Task: estimate the HSE06 result for alpha-alane.
Answer: theoretical energy band gap 3.46 eV
When it is measured, the optical gap is 3.72 eV (powder, UV-vis diffuse reflectance absorption edge).

Task: estimate the r2SCAN result for hexagonal calcium zirconium borate (CaZr(BO3)2) (P6_3/m).
Answer: ε_elec from r2SCAN 3.26

Task: estimate the r2SCAN+rVV10 result for rhombohedral SiBO3F (R3).
Answer: cell volume per atom 14.4 Å3/atom

Q: What does r2SCAN with independent particles and HSE06's gap give for LiMg2AlF8 (P312) (gap: HSE06, wavelength: 200, thickness: 500)?
A: The polarization anisotropy of the absorption onset is 0.25 eV, the absorption coefficient at 200 nm is 0.00 per μm, the independent-particle electronic dielectric constant is 1.92 and the Abbe coefficient is 142.5.

Task: estimate the HSE06 result for cubic GaPdV (F-43m).
Answer: theoretical minimum direct band gap 0.75 eV

Q: What does r2SCAN give for cubic N2H8NaFeF6 (Fm-3m)?
A: The degree of spin polarisation of a current flowing in the best direction is 0.0 %, the max. AM spin splitting is 0.00 eV and the average altermagnetic (AM) splitting of opposite-spin bands is 0.000 eV.

Q: What does PBE give for LiCaYMg (F-43m)?
A: The formation energy per atom is 0.02 eV/atom.

Task: estimate the r2SCAN result for monoclinic U4BC3 (C2/m).
Answer: maximum on-site magnetic moment 0.85 Bohr magnetons, spontaneous magnetization 0.00 T, absolute DOS spin polarization at EF 0.0 % and energy gain of the FM state over the most stable alternative spin configuration -29.1 meV per magnetic atom

Q: What does r2SCAN give for hexagonal CoRe2N (P-6m2)?
A: The ρ is 16.21 g cm⁻³, the energy relative to competing phases is 243 meV per atom, the atomisation energy per atom is 5.98 eV/atom and the total density of states (TDOS) at EF is 0.59 per eV per atom.

Task: estimate the G₀W₀@r2SCAN result for Sr2MgP2 (Cmc21).
Answer: offset of the lowest direct bandgap above the fundamental bandgap in one-shot GW before excitonic corrections 0.17 eV

Q: What does r2SCAN+rVV10 give for monoclinic Ni6Bi3S5 (Cm)?
A: The ρ is 7.89 g cm⁻³, the energy relative to competing phases is 62 meV per atom, the atomisation energy per atom is 4.07 eV/atom and the total density of states (TDOS) at EF is 0.45 per eV per atom.

Q: What does r2SCAN give for orthorhombic AlOsRuSc6 (Immm)?
A: The formation energy per atom is -0.39 eV/atom.

Task: estimate the r2SCAN+rVV10 result for trigonal PtRb2C2 (P-3m1).
Answer: K0 42 GPa

Task: estimate the PBEsol against the same mixture result for Sr3CaHfO6 (R-3c) (compare: mixture).
Answer: PBEsol decomposition energy ΔE_decomp (compound minus competing-phase mixture) 38 meV per atom

Task: estimate the r2SCAN+U result for monoclinic Cr2RbO4 (P2_1/m).
Answer: formation energy per atom -2.18 eV/atom

Q: What does r2SCAN+rVV10 give for cubic InTl3Cl6 (Fm-3m)?
A: The cell volume per atom is 31.8 Å3/atom.

Task: estimate the r2SCAN result for orthorhombic BiZn2BaAs (Pnma).
Answer: net magnetization 0.00 μB per atom

Q: What does r2SCAN give for cubic RuMg6O8 (Fm-3m)?
A: The theoretical minimum direct band gap is 0.45 eV.

Q: What does r2SCAN give for Sc3P (Pnma)?
A: The net magnetization is 0.00 μB per atom.

Q: What does RPBE against the same structure give for orthorhombic sodium sulphide (Na2S) (Pnma) (compare: structure)?
A: The ΔE (RPBE) relative to the lower-lying structure in the trial report is 47 meV per atom.

Q: What does r2SCAN+rVV10 give for wurtz-stannite SnCdLi2S4?
A: The ρ is 3.45 g cm⁻³, the energy relative to competing phases is -12 meV per atom and the atomisation energy per atom is 3.55 eV/atom.

Task: estimate the r2SCAN+U result for monoclinic Ga2Ni2O5 (C2/m).
Answer: maximum on-site magnetic moment 1.66 Bohr magnetons, spontaneous magnetization 0.00 T and energy gain of the FM state over the most stable alternative spin configuration -73 meV per magnetic atom

Q: What does r2SCAN give for cubic Pd3FeH (Pm-3m)?
A: The net magnetization is 0.00 μB per atom.

Task: estimate the r2SCAN+U result for monoclinic FeBi2O2F4 (P2_1/c).
Answer: ρ 7.87 g cm⁻³ and energy relative to competing phases 9 meV per atom

Q: What does r2SCAN give for monoclinic Cr2ZnF6 (P2_1/c)?
A: The degree of spin polarisation of a current flowing in the best direction is 0.0 %, the max. AM spin splitting is 0.00 eV, the average altermagnetic (AM) splitting of opposite-spin bands is 0.000 eV and the stabilization energy of the best altermagnetic state over the best non-altermagnetic state is -2.0 meV per magnetic atom.

Task: estimate the PBE result for rhombohedral ordered YSe0.5S0.5 (R-3m).
Answer: theoretical energy band gap 0.00 eV

Task: estimate the r2SCAN result for orthorhombic CrLaCaO4 (Aem2).
Answer: cell volume per atom 12.7 Å3/atom

Q: What does PBE give for tetragonal LiF3 (I-4m2) (NM calculation)?
A: The theoretical energy band gap is 2.16 eV.

Q: What does r2SCAN give for tetragonal Be2Ir (P4/nmm)?
A: The ρ is 11.67 g cm⁻³, the energy relative to competing phases is 188 meV per atom, the atomisation energy per atom is 5.33 eV/atom and the total density of states (TDOS) at EF is 0.37 per eV per atom.

Q: What does r2SCAN+rVV10 give for tetragonal Os4LaNaP4 (P4/mmm)?
A: The cell volume per atom is 16.7 Å3/atom.

Q: What does G0W0 with the Wannier-Mott model (from r2SCAN) give for orthorhombic VNb2LaO6 (Amm2)?
A: The lowest direct exciton energy (G0W0+BSE) is 1.63 eV.

Q: What does r2SCAN give for hexagonal NbLuRa2O6 (P6_3mc)?
A: The net magnetization is 0.00 μB per atom.